First-principles data

crystal	space group	theory	result	experimental value
hexagonal Ir3Sc3Ge2B	P-62m, #189	r2SCAN meta-GGA	hyperbolic spectral bandwidth Δ(ħω) 0.94 eV; average interband contribution to Im(ε) in the 800–2500 nm range 14	-
Sr2InAl7	P-4m2	r2SCAN meta-GGA	optical absorption per unit volume of a small spherical particle in water between 400 and 700 nm 8.6 μm²/μm³; optical absorption per unit volume of a small spherical particle in water between 700 and 1350 nm 4.4 μm²/μm³	-
spinel In5CuS8	-	HSE06 hybrid DFT	theoretical energy gap 1.1 eV	In5CuS8 (alloy, Fd-3m): band gap 1.28 eV (300 K, photoresponse edge of a surface barrier)
tetragonal yttrium zirconium indium nitride (YZr2InN)	P4/mmm, #123	r2SCAN meta-GGA	Y 4d orbital occupancy per atom 2.1; yttrium 4d band centre (filled states only, Fermi level at zero) -2.50 eV; Zr 4d orbital occupancy per atom 2.8; zirconium 4d band centre (filled states only, Fermi level at zero) -2.21 eV; In 5s orbital occupancy per atom 1.1; indium 5s band centre (filled states only, Fermi level at zero) -6.44 eV	-
Ag6Au2Se3S	C2	r²SCAN with spin–orbit coupling	magnitude of the valence-band spin splitting 20 meV; spin-splitting parameter α of the valence band 0.30 eV Å; conduction-electron spin splitting 0.00 meV; conduction-band spin-splitting coefficient α 0.10 eV Å	-
monoclinic Ba4TeSeS2	P2/m, #10	r²SCAN+rVV10	band gap pressure coefficient -51.3 meV/GPa; theoretical volume deformation potential of the band gap a_V 2.09 eV; theoretical derivative of the smallest direct gap with respect to ln V 2.10 eV; inverse volume compressibility 40.7 GPa	-
Ba2InAsO	P21/m	r²SCAN+rVV10	As 4s orbital occupancy per atom 1.7; DOS-weighted average of E − E_VBM over occupied As 4s states -10.01 eV; As 4p orbital occupancy per atom 4.3; DOS-weighted average of E − E_VBM over occupied As 4p states -1.84 eV; O 2p orbital occupancy per atom 5.2; DOS-weighted average of E − E_VBM over occupied O 2p states -3.25 eV	-
tetragonal intermetallic CaZnBi2	I4/mmm, #139	r²SCAN+rVV10	reflectance at a wavelength of 450 nm 62 %; reflectance at a wavelength of 550 nm 47 %; reflectance at a wavelength of 633 nm 43 %; reflectance at a wavelength of 650 nm 42 %	-